formula  space group  case  lab value  functional  remark  result
W2RuCo3  R-3m  -  -  DFT-PBEsol  -  formation energy 0.06 eV/atom
CrPt3  #194  -  -  MACE-MPA-0 (machine-learned potential)  without LO-TO splitting  highest zone-center phonon frequency 191 cm-1
Ba3Ag3Cd2GaGe6  #22  -  -  DFT (r2SCAN)  -  density of states within about 0.4 eV of the Fermi level 0.257 states/eV per atom
AgMnTiS4  Imma  -1.5% biaxial strain in the (001) plane  -  hybrid DFT (HSE06)  doubtful  calculated smallest direct gap 0.372 eV
ZrSeTe  #24  uniaxial strain ∥ [010]: -0.5%  -  DFT (r2SCAN)  -  volume 37.9 Å³/atom
MgCdZn2Te4  #38  -  -  hybrid DFT (HSE06)  -  volume 31.7 Å³/atom
CrPt5P  #123  ferromagnetic (100) sheets with alternating magnetization  -  DFT (LDA)  doubtful: it includes the strain energy of another functional's geometry  energy relative to the ferromagnetic start 117.3 meV per Cr atom
Cs2SnCl2At2  I4/mmm  -  -  hybrid DFT (HSE06)  -  calculated band gap 2.13 eV
CaV2Se4  #62  -  -  DFT-PBEsol  -  spin polarisation near the Fermi level 96.76 %
PtMoSe3Te  #6  -  -  hybrid DFT (HSE06)  doubtful: it includes the strain energy of another functional's geometry  formation energy -0.14 eV/atom
Sn4C3O  #65  -  -  SevenNet-0 (machine-learned potential)  doubtful: it relaxed to a cell whose proportions differ from the given one's by over 8%  shear modulus (Hill average) 28.81 GPa; Young's modulus (Hill average) 79.10 GPa; Poisson's ratio (Hill average) 0.373; longitudinal speed of sound in a polycrystal 4.399 km/s; transverse speed of sound in a polycrystal 1.980 km/s; elastic Debye temperature 270.3 K
NaCl-type indium arsenide  -  under an applied pressure of 1 GPa  InAs (F-43m) at ambient pressure: volume = 27.79 Å³/atom (diffraction)  DFT-PBEsol  -  volume 22.3 Å³/atom
Hf2TiO5  #36  under an applied pressure of 2 GPa  -  r2SCAN+D3(BJ)  -  largest spin moment on one atom 1.311 μB
Ti3PO2  P-3m1  -  -  MACE-MPA-0 (machine-learned potential)  doubtful: it relaxed to a cell whose proportions differ from the given one's by over 8%  volume 11.3 Å³/atom
W2Ru6SiGe3  I4mm  -  -  DFT-PBEsol  -  calculated band gap 0.00 eV
TiSiC2  #186  -  -  SCAN  -  mean electron effective mass 0.38 m_e
ScAgGa  #187  -  -  revTPSS  -  reflectance at 589 nm 51.32 %; refractive index at 589 nm 2.110; extinction coefficient at 589 nm 2.768; refractive index at 193 nm 1.224; extinction coefficient at 193 nm 2.145
lithium trisilicate (Li2Si3O7)  #57  uniaxial strain ∥ [100]: -0.8%  -  hybrid DFT (HSE06)  -  calculated band gap 7.19 eV
TiHf2VO8  #21  ε_biax = -1% in the (100) plane  -  hybrid DFT (HSE06)  doubtful: the cells may be in different spin or electronic states, so their differences needn't come from the stated change  calculated band gap 1.80 eV
NbMo6Cr  #65  -  -  SevenNet-0 (machine-learned potential)  -  volume 15.8 Å³/atom
wollastonite-type calcium metagermanate  -  ε_biax = +2.4% in the (001) plane  -  DFT (r2SCAN)  -  longest distance from Ge to its first shell of neighbours 1.809 Å; strain normal to the (001) plane -1.820 %
TiPtSi  #189  -  -  DFT (r2SCAN)  -  formation energy -1.03 eV/atom
cadmium oxide (CdO)  #225  ε_biax = +1% in the (110) plane  unstrained CdO (Fm-3m): volume = 12.94 Å³/atom (diffraction)  r2SCAN-L  -  volume 13.4 Å³/atom
Mn3Ga  Pmm2  at 4 GPa  -  PET-OMat-S (machine-learned potential)  -  enthalpy relative to the P63/mmc structure 51.13 meV/atom
Cs2Ag2ZrSe4  #21  C222 ordering, 100% unlike pairs  -  DFT (r2SCAN)  -  lattice constant a 6.334 Å; lattice constant b 14.53 Å; lattice constant c 6.321 Å; density 5.074 g/cm³; mean distance to the nearest neighbour 2.846 Å
ZrNb3FeN5  #44  -  -  PBEsol+SOC  -  net magnetic moment 0.24 μB/atom
BaCaRh4In2  #10  ε_biax = +3.6% in the (001) plane  -  DFT-PBEsol  -  volume 24.6 Å³/atom
SrNbNO2  I4/mcm  -  -  DFT (r2SCAN)  -  density 5.777 g/cm³; mean distance to the nearest neighbour 2.149 Å; lattice constant a 5.640 Å; lattice constant c 8.188 Å; shortest distance from Nb to another atom 2.031 Å
Mg2Pd6B  #225  +3% [110] uniaxial strain, lateral dimensions fixed  -  DFT-PBEsol  -  density of states within about 0.2 eV of the Fermi level 0.370 states/eV per atom; energy relative to the unstrained cell 8.848 meV/atom; uniaxial stress, positive in tension 6.462 GPa
Lu3IrCo2  #164  -  -  DFT (r2SCAN)  doubtful: it includes the strain energy of another functional's geometry  formation energy -0.51 eV/atom
PtCu  #221  -  -  mBEEF  -  volume 13.0 Å³/atom
IrSn2  #225  -  volume = 21.22 Å³/atom (diffraction)  DFT (r2SCAN)  -  volume 21.5 Å³/atom